Ag3InAl2Se6 (space group I-4) | PET-MAD-S 1.6+D3(BJ) (machine-learned potential) | elastic constant C44: 20.08 GPa | ν (Hill average): 0.372
MgRu2Ge2 (space group I4/mmm) | PET-OMAD-S (machine-learned potential) | elastic constant C44: 17.91 GPa | ν (Hill average): 0.384 | longitudinal wave velocity of the polycrystalline aggregate: 4.859 km/s | S-wave velocity of the polycrystalline material: 2.110 km/s | θD^el: 277.1 K
MgAgBi (space group F-43m) | DFT-PBEsol | elastic constant C44: 24.75 GPa | ν (Hill average): 0.361 | longitudinal wave velocity of the polycrystalline aggregate: 3.284 km/s | S-wave velocity of the polycrystalline material: 1.530 km/s | θD^el: 177.0 K
Ti2TaZn6 (space group P6/mmm) | PET-MAD-S 1.6 (machine-learned potential) | elastic constant C44: 58.62 GPa | ν (Hill average): 0.266 | longitudinal wave velocity of the polycrystalline aggregate: 4.702 km/s | S-wave velocity of the polycrystalline material: 2.656 km/s | θD^el: 357.6 K
Mn4Fe4Co (space group I4/mmm) | MEAM (force field) | elastic constant C44: 96.49 GPa | highest Γ-point phonon frequency of the simulation cell: 259.2 cm-1 | ν (Hill average): 0.327 | longitudinal wave velocity of the polycrystalline aggregate: 5.580 km/s | S-wave velocity of the polycrystalline material: 2.827 km/s | θD^el: 414.5 K
K2AlF6 (space group P-3m1) | PET-MAD-S 1.6 (machine-learned potential) | elastic constant C44: 15.57 GPa | ν (Hill average): 0.300 | longitudinal wave velocity of the polycrystalline aggregate: 4.445 km/s | S-wave velocity of the polycrystalline material: 2.374 km/s | θD^el: 330.2 K
Fe5Co4Pd (space group P4/m) | MACE-MPA-0 (machine-learned potential) | elastic constant C44: 131.9 GPa | ν (Hill average): 0.310 | longitudinal wave velocity of the polycrystalline aggregate: 6.055 km/s | S-wave velocity of the polycrystalline material: 3.178 km/s | θD^el: 460.3 K
matlockite-type barium hydride chloride | PET-OMat-S (machine-learned potential) | elastic constant C44: 17.86 GPa | ν (Hill average): 0.272 | longitudinal wave velocity of the polycrystalline aggregate: 3.683 km/s | S-wave velocity of the polycrystalline material: 2.062 km/s | θD^el: 237.2 K
wurtzite InAs (space group P63mc) | GFN1-xTB (tight binding) | elastic constant C44: 10.96 GPa | ν (Hill average): 0.382 | longitudinal wave velocity of the polycrystalline aggregate: 3.568 km/s | S-wave velocity of the polycrystalline material: 1.558 km/s | θD^el: 172.3 K; vs measured: InAs (F-43m): Poisson's ratio = 0.28 (polycrystal), longitudinal speed of sound = 4.2 km/s, transverse speed of sound = 2.35 km/s, Debye temperature = 249 K (bulk value)
Co3Cu (space group R-3m) | MACE-MPA-0 (machine-learned potential) | elastic constant C44: 73.27 GPa | ν (Hill average): 0.299 | longitudinal wave velocity of the polycrystalline aggregate: 5.839 km/s | S-wave velocity of the polycrystalline material: 3.128 km/s | θD^el: 465.2 K
Au4SiO4 (space group P42/n) | SevenNet-l3i5+D3(BJ) (machine-learned potential) (remark: doubtful: it relaxed to a cell whose proportions differ from the given one's by over 8%) | elastic constant C44: 23.06 GPa | ν (Hill average): 0.416 | longitudinal wave velocity of the polycrystalline aggregate: 3.490 km/s | S-wave velocity of the polycrystalline material: 1.320 km/s | θD^el: 183.3 K
HfNbSn (space group I4/mmm) | PET-OMat-S (machine-learned potential) | elastic constant C44: 28.25 GPa | ν (Hill average): 0.379
ordered HfSb0.25As0.25P0.5 (space group P-6m2) | PET-OMAD-S (machine-learned potential) | elastic constant C44: 123.8 GPa | ν (Hill average): 0.255 | longitudinal wave velocity of the polycrystalline aggregate: 4.705 km/s | S-wave velocity of the polycrystalline material: 2.697 km/s | θD^el: 333.3 K
HfAgZn (space group P-62m) | MACE-MPA-0 (machine-learned potential) | elastic constant C44: 42.39 GPa | ν (Hill average): 0.333 | longitudinal wave velocity of the polycrystalline aggregate: 3.910 km/s | S-wave velocity of the polycrystalline material: 1.955 km/s | θD^el: 249.5 K
Cs2GeCl5Br (space group I4mm) | MACE-MPA-0 (machine-learned potential) | elastic constant C44: 4.71 GPa | ν (Hill average): 0.204 | longitudinal wave velocity of the polycrystalline aggregate: 1.993 km/s | S-wave velocity of the polycrystalline material: 1.215 km/s | θD^el: 122.6 K
Ba8AgAs5 (space group I-4) | SevenNet-l3i5 (machine-learned potential) | elastic constant C44: 10.25 GPa | ν (Hill average): 0.260
CuInSn (space group P4/nmm) | MACE-MPA-0 (machine-learned potential) | elastic constant C44: 13.04 GPa | ν (Hill average): 0.369 | longitudinal wave velocity of the polycrystalline aggregate: 3.252 km/s | S-wave velocity of the polycrystalline material: 1.480 km/s | θD^el: 175.8 K
Ti2V2C3N (space group R-3m) | SevenNet-l3i5 (machine-learned potential) | elastic constant C44: 190.8 GPa | ν (Hill average): 0.268 | longitudinal wave velocity of the polycrystalline aggregate: 9.573 km/s | S-wave velocity of the polycrystalline material: 5.388 km/s | θD^el: 846.0 K; vs measured: Ti2V2C3N (alloy, Fm-3m): Poisson's ratio = 0.2 (sound velocity)
Sc2Pd2Pb (space group P4/mbm) | SevenNet-0 (machine-learned potential) | elastic constant C44: 23.03 GPa | highest Γ-point phonon frequency of the simulation cell: 191.9 cm-1 | ν (Hill average): 0.400 | longitudinal wave velocity of the polycrystalline aggregate: 3.839 km/s | S-wave velocity of the polycrystalline material: 1.570 km/s | θD^el: 194.6 K
MgZr2Sn (space group I4/mmm) | MACE-MPA-0 (machine-learned potential) | elastic constant C44: 75.03 GPa | ν (Hill average): 0.301 | longitudinal wave velocity of the polycrystalline aggregate: 4.987 km/s | S-wave velocity of the polycrystalline material: 2.660 km/s | θD^el: 317.4 K
TiIrO4 (space group I41md) | DFT-PBEsol | elastic constant C44: 102.4 GPa | highest Γ-point phonon frequency of the simulation cell: 741.4 cm-1 | ν (Hill average): 0.351 | longitudinal wave velocity of the polycrystalline aggregate: 6.835 km/s | S-wave velocity of the polycrystalline material: 3.276 km/s | θD^el: 500.7 K
Mg2TiAu3 (space group P4/mmm) | MACE-MPA-0 (machine-learned potential) | elastic constant C44: 57.59 GPa | ν (Hill average): 0.334 | longitudinal wave velocity of the polycrystalline aggregate: 3.494 km/s | S-wave velocity of the polycrystalline material: 1.745 km/s | θD^el: 223.2 K
TaW2Mo (space group P4mm) | EAM (force field) | elastic constant C44: 126.8 GPa | ν (Hill average): 0.300 | longitudinal wave velocity of the polycrystalline aggregate: 5.061 km/s | S-wave velocity of the polycrystalline material: 2.707 km/s | θD^el: 355.2 K
PuSe (space group Fm-3m) | DFT-PBEsol | elastic constant C44: 19.39 GPa | maximum atom-resolved spin moment: 5.045 μ_B | ν (Hill average): 0.274 | longitudinal wave velocity of the polycrystalline aggregate: 3.405 km/s | S-wave velocity of the polycrystalline material: 1.899 km/s | θD^el: 218.0 K